Within r²SCAN with independent particles and HSE06's gap, where absorption reaches 1 per μm, Ruddlesden-Popper dibarium stannate (gap: HSE06, wavelength: 470, thickness: 500) (remark: by direct transitions alone, 0.40 eV above the indirect gap) is found to have a threshold energy hν for an absorption coefficient of 1 per micron of 5.00 eV. Sc4TiN5 in I4/mmm was studied in r²SCAN+rVV10, where its volumetric mass density equals 4.54 g/cm³, its energy relative to competing phases equals 15 meV per atom, its cohesive energy per atom equals 6.78 eV per atom and its Fermi-level density of states equals 0.15 per eV per atom. CsCu5Se3 in Pmma (plane: (0 1 0), donors: 4.5, acceptors: 4.5, bias: 0.3, permittivity: 10.8) was studied in HSE06 with spin-orbit coupling, on the junction's k-mesh, where its calculated band gap of the junction material with spin-orbit coupling equals 0.95 eV. C14 HfAl2 in P63/mmc was studied in r2SCAN, where its bulk modulus B equals 128 GPa. Within PBEsol, quasi-harmonic to first order, cubic Laves phase CaNi2 is found to have an average linear thermal expansion coefficient at 300 K (PBEsol) of 13.64 10⁻⁶/K, an average linear thermal expansion coefficient from 300 to 1000 K calculated with PBEsol of 14.5 10⁻⁶/K, a thermodynamic Gruneisen parameter γth from PBEsol at T = 300 K of 1.56 and an αV BT (300 K, PBEsol) of 4.20 MPa/K. wolframite indium orthotantalate was studied in an independent-particle absorption spectrum (r²SCAN, shifted to HSE06's gap), where its calculated absorption onset relative to the band gap equals 0.21 eV, its birefringence value (Δn) at λ = 589 nm equals 0.068 and its n at 589 nm equals 2.10. Within r²SCAN+rVV10, Ag3SnTe3 in R-3 is found to have a bulk modulus B of 41 GPa. Within r²SCAN+rVV10, the (112) surface of D023-ZrGa3 is found to have a vacuum work function of 4.27 eV. Within r2SCAN, Ba3Ta2O7 in I4/mmm is found to have a volumetric mass density of 8.15 g/cm³, a cohesive energy per atom of 6.58 eV per atom and a Fermi-level density of states of 0.23 per eV per atom. NdThCo4 in Pmmm was studied in r2SCAN, where its volumetric mass density equals 9.01 g/cm³, its energy relative to competing phases equals 24 meV per atom and its Fermi-level density of states equals 0.66 per eV per atom. CaZn2F6 in C2/m was studied in r2SCAN, where its formation energy per atom equals -3.10 eV per atom. Ag2SiTe2Se in Cmc21 was studied in r2SCAN, where its G-modulus equals 14 GPa and its Young's modulus E equals 38 GPa. Within HSE06, RbLuO2 in R-3m is found to have a volume per atom of 16.4 Å^3/atom. As measured, RbLuO2 (R-3m) has a volume of 15.98 Å³/atom (diffraction). ZrSnS3 in Pnma was studied in HSE06+D3, where its volume per atom equals 22.5 Å^3/atom. As measured, it has a volume of 23.63 Å³/atom (295 K, diffraction). AgCuHgSiS4 in Pc was studied in HSE06, where its calculated Eg equals 1.60 eV. Within r²SCANh, CaV3O8 in C2/m (remark: the magnetic order is undecided) is found to have a net magnetic moment μ of 0.08 μB per atom. Sc4NiGe8 in Pmm2 was studied in r2SCAN, where its volume per atom equals 17.8 Å^3/atom. LiZn2F5 in C2/c was studied in r2SCAN, where its net magnetic moment μ equals 0.00 μB per atom. MgHg2Te3 in Cc (temperature: 300) was studied in Boltzmann equation in the hybrid HSE06, where its mean phonon thermal conductivity at 300 K from Boltzmann transport with the HSE06 hybrid functional equals 0.96 W/mK and its mean relative phonon linewidth at 300 K (BTE, HSE06) equals 4.96 %. Within r²SCAN+rVV10, the (0001) surface of SbTe2 in P-3m1 is found to have a vacuum work function of 5.20 eV. BaSrCe2O6 in Pmc21 (wavelength: 248, thickness: 2000, diameter: 50, bias: 3, gap: HSE06, bands: semilocal) was studied in AMSET (on r²SCAN's bands), where its μe in the photodiode equals 0.2 cm²/(V s) and its hole mobility in the photodiode equals 5.4 cm²/(V s). BiNiO(AsO4) in P-1 (temperature: 300, mass of: Bi, mass: 65.0) was studied in Boltzmann equation in r²SCAN+U, with Bi's mass set to 65 (remark: without scattering by spins), where its orientation-averaged phonon thermal conductivity at 300 K from the Boltzmann transport equation using r²SCAN+U and a modified mass for one element equals 5.95 W/mK, its phonon thermal conductivity κph in the best heat-conducting direction at 300 K with the mass of one atomic species altered (Boltzmann transport, r2SCAN with a Hubbard U correction) equals 7.04 W/mK, its r2SCAN+U BTE phonon thermal conductivity κph in the direction of poorest heat conduction at 300 K, with one element's atomic mass changed equals 4.55 W/mK, its r²SCAN+U Boltzmann-transport phonon thermal conductivity anisotropy factor (maximum/minimum) at 300 K with one element's atomic mass altered equals 1.55, its average isotopically pure lattice thermal conductivity at 300 K (BTE, r2SCAN+U, atomic mass of one element modified) equals 5.96 W/mK and its lattice thermal conductivity along the a axis at 300 K from the Boltzmann transport equation using r²SCAN+U, with the mass of one element altered equals 6.71 W/mK. perovskite yttrium orthoscandate was studied in PBE0, where its calculated lowest direct bandgap equals 7.13 eV, its calculated electronic band gap Eg with SOC included equals 7.13 eV, its volumetric mass density equals 4.95 g/cm³ and its energy relative to competing phases equals 28 meV per atom. Experimentally, it has a density of 4.931 g/cm³ (perovskite, from unit-cell volume). Experimentally, YScO3 (phase not stated) has a band gap of 5.8 eV (film, co-sputtered on Ge). PbCd6O8 in Fm-3m was studied in r2SCAN, where its formation energy per atom equals -1.19 eV per atom. ScInTe2 in R-3m was studied in Boltzmann equation in r²SCAN+rVV10 (remark: without scattering by electrons), where its lattice thermal conductivity anisotropy ratio κ_max/κ_min at 300 K (BTE, r2SCAN) equals 1.49, its minimum principal component of κph(300 K) from the BTE at the r²SCAN level equals 1.07 W/mK and its r²SCAN+rVV10 κl,avg at T = 300 K equals 1.41 W/mK. Within evGW0, InSiO3 in P-31m is found to have a calculated Eg of 4.46 eV. Within Meep, on r²SCAN, Dy3NiSn3 in Imm2 is found to have a polarization contrast ratio of the wire grid at a wavelength of 193 nm of 16.2 dB and a wire-grid pass-axis transmission (193 nm) of 30 %. LiLuTeS in P3m1 was studied in Boltzmann equation in r²SCAN, where its lattice thermal conductivity anisotropy ratio κ_max/κ_min at 300 K (BTE, r2SCAN) equals 3.27, its minimum principal component of κph(300 K) from the BTE at the r²SCAN level equals 3.59 W/mK, its average frequency-normalised phonon broadening at 300 K at the r2SCAN level equals 1.2 % and its Tr(κL)/3 at 300 K from DFT (r2SCAN) and the Boltzmann transport equation equals 9.02 W/mK. Zr5Al3C in P63/mcm was studied in r2SCAN, where its calculated Eg equals 0.00 eV. Within PBEsol, TiV2 in I4/mmm is found to have a net magnetic moment μ of 0.00 μB per atom. Within r2SCAN, Zn2SnGeSb4 in I-4 is found to have a G-modulus of 29 GPa and a Young's modulus E of 73 GPa. SrZr2O5 in Pnma was studied in r²SCANh, where its formation energy per atom equals -3.58 eV per atom.